Calculated properties

With DFT-r2SCAN, we obtain for the (10-10) facet of URuGa (space group No. 189) (17.4 Å thick film) a magnetization M of 0.72 μB per atom. With DFT-PBEsol, we obtain for the (0001) facet of Co2In3 (space group No. 164) (10.5 Å thick film) a magnetization M of 0.10 μB per atom. Calculations on InGaAl4P2Sb4 (space group Cm) with DFT-HSE06 yield a formation energy from the elements of -0.35 eV atom⁻¹. With r2SCAN+D3(BJ), we obtain for Zr4InGeN2 (space group No. 187) an electronic DOS in a window of about ±0.4 eV centered on the Fermi energy of 0.412 states/eV per atom. With DFT-r2SCAN, we obtain for the (001) facet of rutile HfO2 (6.4 Å thick film) a theoretical minimum direct energy gap of 4.873 eV. When bulk HfO2 (phase not stated) is measured, the smallest direct gap is 5.9 eV. Calculations on Ca2Ag5Zn2 (space group No. 123) with r2SCAN+SOC yield an electronic DOS in a window of about ±0.4 eV centered on the Fermi energy of 0.367 states/eV per atom. With SOGGA, we obtain for Au8CdInSb6 (space group Immm) (remark: doubtful: it includes the strain energy of another functional's geometry) a formation energy from the elements of -0.02 eV atom⁻¹. Calculations on Ti6Pb2O (space group P-3m1) with DFT-PBEsol yield a bulk modulus of 128 GPa. Calculations on a neutral Ti-on-Y antisite in YTiGe (space group I4/mmm) (30-atom cell) with PBEsol+DMFT yield a highest long-lived on-site d-electron moment in the paramagnetic (PM) phase of 0.697 μ_B and a largest instantaneous d-shell magnetic moment of 1.746 μ_B. With r2SCAN+rVV10, we obtain for ScNiLiAl (space group No. 44) a V/N of 14.4 Å^3/atom. With MVS, we obtain for the (010) facet of NaSnF2Br (space group No. 11) (8.1 Å thick film) an E_vac − E_CBM of 1.99 eV. With TM, we obtain for RuPtNi3Al5 (space group No. 99) an electronic DOS in a window of about ±0.4 eV centered on the Fermi energy of 0.421 states/eV per atom. Calculations on a N-for-O substitution (N_O) (next to 1 Ti) in Sr3Ti2O6 (space group No. 139) (doped with 8.33% nitrogen) with TM yield an electronic DOS in a window of about ±0.4 eV centered on the Fermi energy of 0.318 states/eV per atom. Calculations on YZnSbO (space group No. 129) with DFT-PBEsol (remark: without LO-TO splitting) yield a highest phonon wavenumber at q = 0 (without LO–TO splitting) of 459 cm-1. With PET-MAD-S 1.6 (machine-learned potential), we obtain for a Sn-for-In substitution (Sn_In) in ScIr2In (space group No. 225) (sublattice concentration 1/8) a substitution energy E_sub of -0.06 eV. Calculations on SnGeS2Se2 (space group No. 8) with HSE06+D3 yield a mean interlayer d-spacing of 6.169 angstrom. With DFT-PBEsol, we obtain for the (110) surface of In5As2Sb3 (space group C2/m) (7.8 Å film) a theoretical band gap E_g of 0.00 eV. As measured, bulk InAs0.4Sb0.6 (alloy, F-43m) has an optical gap of 0.1 eV (298 K, approximate composition of gap minimum; may be raised by Moss-Burstein shift, optical absorption). With rev-vdW-DF2, we obtain for the (010) facet of Pd5Sn (space group No. 12) (8.0 Å thick film) an electronic DOS in a window of about ±0.2 eV centered on the Fermi energy of 0.862 states/eV per atom. Calculations on the (010) facet of GaAl2N3 (space group No. 9) (14.1 Å thick film) with r2SCAN+rVV10+SOC yield a theoretical band gap E_g of 2.90 eV. When GaAl2N3 (alloy, P63mc) is measured, the band gap is 4.87 eV (film, optical transmittance and reflectance). With DFT-r2SCAN, we obtain for a neutral S-site vacancy (V_S) (next to 2 Sn and 1 Ti) in WTiSn2S8 (space group No. 12) (cell size N_atoms = 24) an electronic DOS in a window of about ±0.4 eV centered on the Fermi energy of 0.324 states/eV per atom. With DFT-HSE06, we obtain for the (001) facet of AuAsTe (space group No. 12) (19.7 Å thick film) a theoretical band gap E_g of 0.00 eV. With PET-OMat-S+D3(BJ) (machine-learned potential), we obtain for the (100) facet of InGa5N6 (space group No. 5) (9.7 Å thick film) a surface energy σ of 2.00 J/m^2. With DFT-r2SCAN, we obtain for a Pt-for-Ni substitution (Pt_Ni) (12-fold site) in CeNi9Si2 (space group No. 141) (sublattice concentration 1/18) an electronic DOS in a window of about ±0.4 eV centered on the Fermi energy of 1.165 states/eV per atom. With rVV10+U, we obtain for the (100) facet of PrCu2Si2 (space group No. 139) (4.0 Å thick film) a magnetization M of 0.42 μB per atom.